First-principles data

spinel Cr2CdSe4
functional: optB86b-vdW
bulk modulus B: 71 GPa
expt.: bulk modulus 81 GPa (powder, 300 K, synchrotron XRD in helium)

zinc-blende GaAs in F-43m
functional: r2SCAN+D4
bulk modulus B: 75 GPa
expt.: bulk modulus 75.4 GPa (298 K, adiabatic)

cubic perovskite MnTlCl3
functional: SCAN
bulk modulus B: 41 GPa

Al2Ca3Si3O12 garnet
functional: PBE+D3
bulk modulus B: 160 GPa
expt.: bulk modulus 170.4 GPa (grossular, from measured single-crystal elastic constants)

zinc-blende CuCl
functional: revPBE
bulk modulus B: 40 GPa
expt.: bulk modulus 39.3 GPa (sphalerite)

Zr2InC MAX phase in P63/mmc
functional: PBE0
bulk modulus B: 130 GPa
expt.: bulk modulus 127 GPa (MAX phase)

hcp Cd in P63/mmc
functional: PBEsol, Reuss's bound, as under hydrostatic pressure
bulk modulus B: 53 GPa
expt.: bulk modulus 46.7 GPa (298 K, isothermal)

cubic Nb-Rh compound NbRh3 in Pm-3m
functional: r2SCAN+D4
bulk modulus B: 281 GPa

SnZr2C MAX phase in P63/mmc
functional: rVV10
bulk modulus B: 126 GPa

cubic Mo in Im-3m, single point on the r2SCAN geometry
functional: RPA
bulk modulus B: 265 GPa
expt.: bulk modulus 272.5 GPa (bcc)

skutterudite IrAs3
functional: LAK
bulk modulus B: 127 GPa
expt.: bulk modulus 150 GPa (skutterudite)

hcp Mg in P63/mmc
functional: hybrid DFT (HSE06)
bulk modulus B: 38 GPa
expt.: bulk modulus 35.4 GPa (isothermal)